Calculated properties

Compound & Space group & System & lab value & Functional & Volume per atom [Å³ per atom] \\
\hline
cubic La2O3 & Ia-3 & +0.8% biaxial strain in the (111) plane & unstrained La2O3 (Ia-3): volume 18.62 Å³/atom (diffraction) & r2SCAN+D3(BJ) & 18.4 \\
Ti3P-type Ta3Si & - & +0.8% [001] uniaxial strain & - & PET-OMAD-S (machine-learned potential) & 16.6 \\
ScBP2 & P3m1 & - & - & PBE+D3(BJ) & 14.0 \\
Ta2Mo2O11 & R-3m & +2.25% uniaxial strain along [11-20] & - & PBE+D3(BJ) & 15.7 \\